Computed values

Q: What does rVV10 give for V2O5 in P-1 (remark: doubtful)?
A: The calculated VBM–CBM gap is 1.74 eV.
Measurements on V2O5 (orthorhombic layered (Pmmn)) find an optical gap of 2.38 eV (optical reflectance).

Q: What does MACE-MPA-0 (machine-learned potential) give for AlGa3N2P2 in P3m1?
A: The bulk modulus B is 83 GPa.

Q: What does LDA+U give for SrCu3S2O2 in #38?
A: The D(E) averaged from about 0.4 eV below to about 0.4 eV above EF is 0.307 states/eV per atom.

Task: estimate the r²SCAN result for wolframite-type indium vanadate in #13 ((100) plane strained biaxially by -0.75%).
Answer: cell volume per atom 10.9 Å^3/atom
As measured, unstrained InVO4 (Cmcm) has a volume of 13.53 Å³/atom (diffraction).